DFT results

* CaF6NaSc [P3], compare: mixture: DFT-PBE volume in PBE 11.70 Å³ per atom, formation energy in PBE -3.613 eV per atom
* CCdN2 [R-3m], compare: mixture: DFT-PBE volume in PBE 13.68 Å³ per atom, formation energy in PBE 0.113 eV per atom; vs experiment: volume = 13.10 Å³/atom (diffraction)
* TiS [P63/mmc], compare: structure: DFT-PBE volume in PBE 14.86 Å³ per atom, formation energy in PBE -1.442 eV per atom; vs experiment: volume = 15.18 Å³/atom (diffraction), formation enthalpy = -271.96 kJ/mol (NiAs type, 298 K)
* BNiTi [Cmcm], compare: mixture: DFT-PBE volume in PBE 10.58 Å³ per atom, formation energy in PBE -0.699 eV per atom
* B2Be2Ta [I4/mmm], compare: mixture: DFT-PBE volume in PBE 8.66 Å³ per atom, formation energy in PBE -0.407 eV per atom
* Hf3Ni3Sb4 [I-43d], compare: mixture: DFT-PBE volume in PBE 18.86 Å³ per atom, formation energy in PBE -0.557 eV per atom
* cubic perovskite CaH3Ni, compare: mixture: DFT-PBE volume in PBE 8.77 Å³ per atom, formation energy in PBE -0.461 eV per atom; vs experiment: volume = 8.96 Å³/atom (diffraction)
* PtSiZn [F-43m], compare: structure: DFT-PBE volume in PBE 16.75 Å³ per atom, formation energy in PBE -0.419 eV per atom
* Pd2Cu2Zn3Sn [R-3m], compare: mixture: DFT-PBE volume in PBE 14.96 Å³ per atom, formation energy in PBE -0.262 eV per atom